formula, space group, method, remark, result, measured
Rb2SrCdP2, P-4m2, PET-OMAD-S (machine-learned potential), -, formation energy from the elements -0.5 eV/atom, -
Hf₄ZrIr₅ intermetallic, "P4/mmm, No. 123", PET-OMat-S (machine-learned potential), -, bulk modulus K 195 GPa, -
Ca₂Ni₄AgAs₃ (calcium nickel silver arsenide), "P4̄m2, No. 115", PBEsol+DMFT, -, largest screened d-shell local moment in the paramagnetic phase 0.119 μB; maximum instantaneous local moment of a d shell 0.987 μB; quasiparticle mass renormalisation 1.362, -
Sr₂PtAuZn₁₂ intermetallic, "I4/mmm, No. 139", PET-OMAD-S (machine-learned potential), without LO-TO splitting, highest phonon wavenumber at q = 0 (without LO–TO splitting) 200 1/cm, -
HfRh₅ intermetallic, "Cmmm, No. 65", r²SCAN+SOC, -, computed bandgap 0.0 eV, -
iron, "Fm3̄m, No. 225", rMS-RPBEl, doubtful, V/N 12 A^3/atom, volume 11.58 Å³/atom (diffraction)
SnMo₂S₃Se₃, "P3m1, No. 156", DFT (LDA), -, density of states within about 0.2 eV of the Fermi energy 0.163 states/eV per atom, -
Zn7S2Te5, R3m, Stillinger-Weber (force field), -, C44 24.76 GPa; isotropic Poisson ratio (VRH) 0.329; polycrystalline longitudinal sound velocity 4.724 km s⁻¹; transverse acoustic velocity v_T in polycrystalline form 2.385 km s⁻¹; θ_D^el 269.2 K, -